First-principles data

Task: estimate the Stillinger-Weber (force field) result for zinc-blende ZnS (F-43m) (+0.5% biaxial strain in the (001) plane).
Answer: cell volume per atom 19.8 Å³/atom
As measured, unstrained ZnS (F-43m) has a volume of 19.09 Å³/atom (diffraction).

Task: estimate the GGA-PBEsol result for ordered GaTe₀.₅S₀.₅ (R3̄m).
Answer: lattice constant a 3.915 Å, cell length c 18.84 Å, mass density 5.958 g cm⁻³ and nearest-neighbor distance averaged over all atoms 2.707 Å

Q: What does GGA-PBE give for Ba₂Mn₂Sb₃Bi (I4mm)?
A: The formation energy from the elements is -0.48 eV per atom.

Q: What does MACE-MPA-0 (machine-learned potential) give for Mn6RuPd (P-6m2)?
A: The cell volume per atom is 12.7 Å³/atom.

Task: estimate the DFT-LDA result for Pt₃Ga₇ (Im3̄m).
Answer: cell volume per atom 16.5 Å³/atom

Task: estimate the DFT-LDA result for RuAgO₃ (Fd3̄m).
Answer: electronic density of states near the Fermi level (within about 0.4 eV) 0.767 states/eV per atom

Q: What does GGA-PBEsol give for MnCl2 (C2/m) (+2.25% shear strain between [100] and [010])?
A: The highest spin moment of any atom is 4.300 μB.

Task: estimate the r²SCAN result for MnAs (P63/mmc) (started as P63/mmc).
Answer: electronic density of states near the Fermi level (within about 0.2 eV) 0.388 states/eV per atom, avg. Fermi velocity vF 5.614 10⁵ m/s, spin polarisation in the vicinity of the Fermi level 5.10 % and highest spin moment of any atom 3.790 μB
As measured, it has an ordered moment of 3.5 μB (NiAs type, powder, for Mn, 130 K, magnetic form factor extrapolated to zero scattering vector, neutron diffraction).

Q: What does MACE-MPA-0 (machine-learned potential) give for CaMgCuO₃ (Imm2)?
A: The cell volume per atom is 11.6 Å³/atom.

Q: What does r²SCAN give for MnFe₂Ni₉ (P3̄m1) (biaxially strained by -1.5% in the (0001) plane)?
A: The calculated energy band gap is 0.00 eV.

Q: What does vdW-DF-C09 give for SnCdTiTe4 (R3m)?
A: The net magnetic moment μ is 0.05 Bohr magnetons per atom.

Task: estimate the GGA-PBEsol result for ZrN (P63/mmc) (remark: without LO-TO splitting).
Answer: highest-frequency Γ mode without LO–TO splitting 464 1/cm